Compound, Space group, Case, Method, Remark, Result, measured
In3AlP4, "P-43m, No. 215", -, r2SCANh, -, formation energy from the elements -0.49 eV per atom, -
CuBe15O16, "Cm, No. 8", -, r2SCAN meta-GGA, -, volume 7.1 Å3/atom, -
Zr4O, "Pm-3m, No. 221", -, r2SCAN meta-GGA, -, bulk modulus B 131 GPa, -
Bi2SeS2, "Pnma, No. 62", -, HSE06 hybrid DFT, -, volume 27.1 Å3/atom, -
GdSeF, P4/nmm, -, r2SCAN meta-GGA, -, formation energy from the elements -3.16 eV per atom, -
AgInMo2O8, "C2/c, No. 15", -, HSE06 hybrid DFT, -, total magnetic moment per atom 0.00 Bohr magnetons per atom, -
Sc6ZnTe2, "Pnma, No. 62", -, r2SCAN+rVV10, -, G 44 GPa; Young's modulus of elasticity 110 GPa, -
Ag2InTe3, "C2/m, No. 12", -, r2SCAN+rVV10, -, crystal density 6.09 g cm⁻³; energy relative to competing phases 72 meV/atom; crystal binding energy relative to isolated atoms 2.91 eV per atom; density of states at the Fermi energy 0.22 per eV per atom, -
Ba16Cu32O31Se, "Imm2, No. 44", -, HSE06 hybrid DFT, -, computed energy gap including spin-orbit interaction 2.57 eV; crystal density 5.85 g cm⁻³; energy relative to competing phases 13 meV/atom, -
La6Sn3O2(111) surface, "Cmmm, No. 65", -, r2SCAN meta-GGA, -, E_vac − E_F 2.54 eV, -
CaPt4Ga2(310) surface, "P4_2/mnm, No. 136", -, DFT (PBEsol), -, surface energy 1.60 J m⁻², -
BiAl(BO3)2, "C2, No. 5", -, DD-r2SCANH with spin-orbit coupling, -, computed band gap 6.90 eV, -
CaTi2SnO6, "Pmn2_1, No. 31", -, r2SCAN meta-GGA, -, weighted surface energy of the Wulff shape 0.83 J m⁻²; flatness of the equilibrium crystal shape 1.2, -
Ba8InRh7F40, "P-1, No. 2", -, HSE06 hybrid DFT, -, computed energy gap including spin-orbit interaction 2.57 eV, -
MgIn2N2, R-3m, -, "HSE06 with spin-orbit coupling where it matters, averaged at 300 K, over all directions", -, HSE06 mean hole effective mass m_h* 0.53 m_e, -
NaLaMgWO6, "C2/m, No. 12", -, HSE06 hybrid DFT, -, computed band gap 4.62 eV, -
Lu2O3, "Pnma, No. 62", -, HSE06 hybrid DFT, -, computed band gap 5.76 eV, Lu2O3 (Ia-3): band gap 5.5 eV
hexagonal YInO3, "P6_3cm, No. 185", -, r2SCAN meta-GGA, -, phonon frequency ω of the strongest Raman-active mode with ω > 50 cm⁻¹ 605 cm⁻¹; Raman scattering efficiency of the strongest peak above 50 cm⁻¹ 154.5 10⁻⁹ per cm and steradian; total Raman scattering efficiency above 50 cm⁻¹ (excluding LO modes) 383.2 10⁻⁹ per cm and steradian; area of the dominant Raman line normalised to that of the whole spectrum 40 %; highest Γ-point phonon frequency without LO–TO splitting 640 cm⁻¹, "highest zone-centre phonon 611 cm⁻¹ (powder, 295 K, Raman)"
MnFe5, "Amm2, No. 38", -, r2SCAN meta-GGA, -, crystal density 7.34 g cm⁻³; energy relative to competing phases 150 meV/atom; crystal binding energy relative to isolated atoms 4.28 eV per atom; density of states at the Fermi energy 0.71 per eV per atom, -
SrAg2GeS4, I222, -, HSE06 hybrid DFT, -, total magnetic moment per atom 0.00 Bohr magnetons per atom, -
Sr3PtP4, "Immm, No. 71", -, r2SCAN meta-GGA, -, total magnetic moment per atom 0.00 Bohr magnetons per atom, -
Mg2Mo3O8, "P6_3mc, No. 186", -, r2SCAN+U, -, total magnetic moment per atom 0.00 Bohr magnetons per atom, -
NaNbO2, "P6_3/mmc, No. 194", start: r²SCAN, GW (G0W0 from r2SCAN), -, computed band gap 2.34 eV, -
Li4Co3Ti3Nb2O16, Cm, -, r2SCAN meta-GGA, -, largest atomic magnetic moment 2.53 μ_B; net magnetization 0.00 T; energy change from FM to the most stable non-FM ordering -14 meV per magnetic atom, -
SrFe2AsP, "I4mm, No. 107", -, r2SCAN meta-GGA, -, G 38 GPa; Young's modulus of elasticity 96 GPa, -
CaPr7Nb8O32, "C2, No. 5", -, HSE06 hybrid DFT, 4f levels left out, computed band gap 0.07 eV, -
Y11Mg9Co4(310) surface, "Cmmm, No. 65", -, r2SCAN meta-GGA, -, surface energy 1.09 J m⁻², -
Cu3Hg2Ga3Te8, P-4, -, r2SCAN+rVV10, -, G 23 GPa; Young's modulus of elasticity 59 GPa, -
Ca2Pt6Ge, "C2/m, No. 12", C in an interstitial position, r2SCAN meta-GGA, -, binding energy of a single interstitial C atom -1.73 eV; partial atomic volume of a single added C atom 12.3 Å3; change in total magnetization of the cell upon insertion of one C atom 0.00 μ_B, -
Nd3Dy(20-21) surface, "P6_3/mmc, No. 194", -, r2SCAN+rVV10, -, E_vac − E_F 3.09 eV, -
CuNb3O8, C2/m, -, r2SCAN+rVV10, -, formation energy from the elements -2.46 eV per atom, -
wakefieldite (YVO4), -, -, r2SCAN meta-GGA, -, elongation of the equilibrium crystal habit 1.73; flatness of the equilibrium crystal shape 1; Wulff area fraction of the main facet family 65 %; weighted surface energy of the Wulff shape 0.78 J m⁻²; formation energy of a 5-nanometer particle -3.210 eV per atom; degree of sphericity of the equilibrium crystal habit 0.84, -